1. TeO2 in Fdd2, +3% biaxial strain in the (001) plane: r²SCAN (remark: doubtful: two programs disagree under PBEsol) unit-cell parameter a 8.453 angstrom
2. Sc₂S in P3̄m1, [11̄00] axis strained uniaxially by +3.6%: r²SCAN unit-cell parameter a 3.631 angstrom, unit cell dimension c 5.693 angstrom, mass density 3.188 g/cm³, mean distance to the closest neighbouring atom 2.565 angstrom, shortest S nearest-neighbour distance 2.565 angstrom, longest S–X distance (X = first-shell neighbor) 2.584 angstrom
3. AgAuAl₂O₄ in P6̄m2: r²SCAN unit-cell parameter a 2.890 angstrom, unit cell dimension c 12.24 angstrom, mass density 7.931 g/cm³, mean distance to the closest neighbouring atom 1.967 angstrom, shortest Ag nearest-neighbour distance 2.109 angstrom, longest Ag–X distance (X = first-shell neighbor) 2.109 angstrom
4. SnSb4Te7 in P-3m1: r2SCAN+rVV10 unit-cell parameter a 4.316 angstrom, unit cell dimension c 24.22 angstrom, mass density 6.370 g/cm³, mean distance to the closest neighbouring atom 3.049 angstrom; vs expt.: a = 4.295, c = 23.973 Å (powder, X-ray diffraction)
5. indium monoantimonide: r²SCAN unit-cell parameter a 6.556 angstrom, mass density 5.578 g/cm³, mean distance to the closest neighbouring atom 2.839 angstrom, shortest In nearest-neighbour distance 2.839 angstrom, longest In–X distance (X = first-shell neighbor) 2.839 angstrom; vs expt.: a = 6.479 Å (298 K), density 5770 kg/m³ (cubic -43m)
6. AlBAs₂ in R3m, pressure: 5 GPa: r²SCAN unit-cell parameter a 3.628 angstrom, unit cell dimension c 36.51 angstrom, mass density 4.492 g/cm³, mean distance to the closest neighbouring atom 2.169 angstrom, shortest Al nearest-neighbour distance 2.320 angstrom, longest Al–X distance (X = first-shell neighbor) 2.422 angstrom
7. Ba4AsSe2I in P2/m: HSE06 unit-cell parameter a 8.239 angstrom, b-axis length 4.785 angstrom, unit cell dimension c 8.324 angstrom, mass density 4.857 g/cm³, mean distance to the closest neighbouring atom 3.309 angstrom, β (conventional cell) 108.7 degrees
8. SiSn in P63mc: HSE06 unit-cell parameter a 4.246 angstrom, unit cell dimension c 27.77 angstrom, mass density 4.498 g/cm³, mean distance to the closest neighbouring atom 2.600 angstrom, shortest Sn nearest-neighbour distance 2.599 angstrom, longest Sn–X distance (X = first-shell neighbor) 2.615 angstrom
9. η-AuSn₄ in Ccce, biaxially strained by +1.6% in the (001) plane: r²SCAN unit-cell parameter a 6.594 angstrom, b-axis length 12.22 angstrom, unit cell dimension c 6.435 angstrom, mass density 8.602 g/cm³, mean distance to the closest neighbouring atom 2.905 angstrom, shortest Au nearest-neighbour distance 2.905 angstrom; vs expt.: AuSn4 (Ccce): a = 6.516 Å (298 K, Bond X-ray diffractometry, on the paper's own axes); unstrained AuSn4 (Aea2): density 8.931 g/cm³ (297.8 K, specific gravity of alloy at this composition)
10. ordered HfAuIn₀.₂₅Ga₀.₇₅ in P4̄3m, pressure: 1 GPa: HSE06 unit-cell parameter a 6.271 angstrom, mass density 12.30 g/cm³, mean distance to the closest neighbouring atom 2.701 angstrom, shortest Ga nearest-neighbour distance 2.701 angstrom, longest Ga–X distance (X = first-shell neighbor) 2.701 angstrom, relative change in volume ΔV/V_0 -0.745 %
11. ordered In₀.₁₂₅Ga₀.₈₇₅Se₀.₇₅S₀.₂₅ in P3m1, [112̄0] axis strained uniaxially by -1%: r2SCAN+D3(BJ) unit-cell parameter a 3.739 angstrom, unit cell dimension c 32.19 angstrom, mass density 4.891 g/cm³, mean distance to the closest neighbouring atom 2.440 angstrom, shortest Ga nearest-neighbour distance 2.368 angstrom, longest Ga–X distance (X = first-shell neighbor) 2.605 angstrom
12. ordered ScIn₀.₅Ga₀.₅O₃ in P3̄m1, pressure: 3 GPa: HSE06 unit-cell parameter a 3.346 angstrom, unit cell dimension c 12.30 angstrom, mass density 5.155 g/cm³, mean distance to the closest neighbouring atom 2.049 angstrom, shortest O nearest-neighbour distance 1.932 angstrom, longest O–X distance (X = first-shell neighbor) 2.196 angstrom
13. ordered CdS₀.₂₅Se₀.₅Te₀.₂₅ in P3m1: r²SCAN unit-cell parameter a 4.368 angstrom, unit cell dimension c 14.27 angstrom, mass density 5.406 g/cm³, mean distance to the closest neighbouring atom 2.640 angstrom
14. ordered Ba₂Si₀.₅Ge₀.₅S₂Se₂ in Pm: r²SCAN unit-cell parameter a 6.979 angstrom, b-axis length 6.880 angstrom, unit cell dimension c 9.049 angstrom, mass density 4.413 g/cm³, mean distance to the closest neighbouring atom 2.506 angstrom, β (conventional cell) 108.7 degrees
15. Ca₃CdO₄ in Pmmm, biaxially strained by -0.5% in the (001) plane: r²SCAN unit-cell parameter a 3.364 angstrom, b-axis length 4.750 angstrom, unit cell dimension c 6.738 angstrom, mass density 4.575 g/cm³, mean distance to the closest neighbouring atom 2.370 angstrom, shortest O nearest-neighbour distance 2.364 angstrom
16. ottemannite Sn2S3 in Pnma, -1% biaxial strain in the (001) plane: r2SCAN+rVV10 unit-cell parameter a 8.882 angstrom, b-axis length 3.722 angstrom, unit cell dimension c 14.24 angstrom, mass density 4.708 g/cm³, mean distance to the closest neighbouring atom 2.558 angstrom, shortest Sn nearest-neighbour distance 2.513 angstrom; vs expt.: Sn2S3 (Pnma): a = 8.864, b = 3.747, c = 14.02 Å (diffraction, on the paper's own axes); unstrained Sn2S3 (ottemannite, Pnma): density 4.87 g/cm³ (synthetic)